First-principles data

sodium hexafluoroantimonate (NaSbF6) (R-3, No. 148) by r²SCAN -> mean atomic volume 15 Å3/atom; vs experiment: NaSbF6 (Fm-3m): volume 17.13 Å³/atom (diffraction)
Lu2In3P5 (P21/c) by r2SCAN+rVV10 -> mean atomic volume 23 Å3/atom
titanium tantalum vanadium nitride Ti2TaVN6 (Pmn2_1, No. 31) by r²SCAN -> mean atomic volume 9 Å3/atom
quicklime (CaO) by r²SCAN -> mean atomic volume 14 Å3/atom; vs experiment: volume 13.91 Å³/atom (diffraction)
aluminum ruthenium oxide AlRuO3 (I4/mmm, No. 139) by r²SCAN -> mean atomic volume 11 Å3/atom
Zr5C4Sb (R-3m, No. 166) by r²SCAN -> mean atomic volume 15 Å3/atom
iron nickel carbide Fe3Ni3C (Pbcm, No. 57) by PBEsol -> mean atomic volume 10 Å3/atom
aluminum titanium tantalum oxide AlTiTaO6 (P2_12_12, No. 18) by r²SCAN -> mean atomic volume 10 Å3/atom
indium germanide In3Ge2 (P321, No. 150), spin-paired calculation by r²SCAN -> mean atomic volume 27 Å3/atom
yttrium boride Y4B3 (P-3m1, No. 164) by r²SCAN -> mean atomic volume 19 Å3/atom
lanthanum gallium technetium oxide LaGaTcO5 (Pbam, No. 55) by r²SCAN -> mean atomic volume 12 Å3/atom
BeSi2O5 (C2/m) by r2SCAN+rVV10 -> mean atomic volume 12 Å3/atom